[TM] lanthanum tin antimonide LaSn2Sb (P4/mmm, tetragonal): mean atomic volume = 26.5 Å3/atom
[GGA-PBEsol] N2STi2 (P-3m1, trigonal): mean atomic volume = 11.8 Å3/atom
[GGA-PBEsol] lead cadmium sulfide Pb2CdS3 (Immm, orthorhombic): mean atomic volume = 23.7 Å3/atom
[EAM (force field)] 2H-gold, -1% strain applied along the [11-20] axis: mean atomic volume = 16.8 Å3/atom [lab value: unstrained Au (P63/mmc): volume = 17.77 Å³/atom (diffraction)]
[GGA-PBEsol] titanium tantalum tungsten carbide Ti2Ta3WC3 (P3m1, trigonal): mean atomic volume = 13.0 Å3/atom
[r²SCAN] VNb intermetallic (Cmmm, orthorhombic): mean atomic volume = 15.8 Å3/atom
[r²SCAN] Mg3CdSe4 (R-3m): mean atomic volume = 21.2 Å3/atom
[Stillinger-Weber (force field)] Hg2Zn4TeSSe4 (C2): mean atomic volume = 24.9 Å3/atom
[GGA-PBEsol] ordered Hg0.5Cd0.5Se0.5Te0.25S0.25 (P1, triclinic): mean atomic volume = 28.9 Å3/atom
[LDA] Al2BeSeTe3 (P1, triclinic), +1.5% strain applied along the [100] axis: mean atomic volume = 26.2 Å3/atom
[rev-vdW-DF2] body-centered cubic elemental lithium, -1.2% strain applied along the [001] axis: mean atomic volume = 20.1 Å3/atom [lab value: unstrained Li (Im-3m): volume = 21.63 Å³/atom (293 K, diffraction)]
[vdW-DF3-opt1] Nb3Rh intermetallic (Fm-3m, cubic): mean atomic volume = 16.5 Å3/atom [lab value: Nb3Rh (Pm-3n): volume = 16.73 Å³/atom (diffraction)]